DFT results

K₂SrMgBi₂ intermetallic in P-4m2 / mBJ / electron effective mass m* 0.17 m_e
Ba₃Lu₄O₉ (barium lutetium oxide) in R3 / B3PW91 / calculated bandgap 5.33 eV [experimental value: band gap = 5.64 eV (powder, diffuse reflectance)]
indium orthovanadate-V, +0.75% biaxial strain in the (100) plane / r2SCAN / atomic volume 11.1 Å³ per atom [experimental value: unstrained InVO4 (Cmcm): volume = 13.53 Å³/atom (diffraction)]
Ca₂Pt₃Cu intermetallic in R-3m / PET-OMAD-S (machine-learned potential) / compression modulus 122 GPa
Cs₂CdS₂ (cesium cadmium sulfide) in Ibam / MACE-MPA-0 (machine-learned potential) / shear modulus (VRH average) 6.89 GPa / VRH Young's modulus 18.56 GPa / νH 0.347 / aggregate compressional wave velocity VP 2.685 km s⁻¹ / S-wave velocity of the polycrystalline material 1.301 km s⁻¹ / θD from elastic constants 131.7 K
MgSe₂Te₂Zn₃ in Amm2 / r2SCAN / static εr 9.5
NbAu₃ intermetallic in P4/nmm / HSE06 / density of states within about 0.2 eV of the Fermi energy 0.494 states/eV per atom
Sr₂PdPtBi₂ intermetallic in Pc / r2SCAN / formation energy per atom -0.83 eV per atom
Ni₃O₅Se in R3 / optB88-vdW / net spin moment 0.18 μ_B/atom
As₄BeGe₂Zn in I-4 / r2SCAN / electron effective mass m* 0.21 m_e
GeSi₃Ta₂ in P4/nmm / HSE06 (remark: doubtful: it includes the strain energy of another functional's geometry) / formation energy per atom -0.38 eV per atom
LaAlSn intermetallic in P-6m2 / LDA / atomic volume 25.2 Å³ per atom
Li₃NbSe₃Te in R3m / PBEsol / C33 11.43 GPa / C44 8.26 GPa / νH 0.286 / aggregate compressional wave velocity VP 2.205 km s⁻¹ / S-wave velocity of the polycrystalline material 1.208 km s⁻¹ / θD from elastic constants 127.9 K
Be₂Cd₂Se₃Te in Pm / PBEsol / compression modulus 54 GPa
STeTi in P-6m2 / LDA / density of states within about 0.2 eV of the Fermi energy 0.857 states/eV per atom / maximum local spin moment 0.000 μ_B
lithium aluminum ditelluride in I4/mcm / PET-MAD-S 1.6 (machine-learned potential) / lowest q = 0 optical phonon frequency ν_opt (minus sign if imaginary) -113.9 1/cm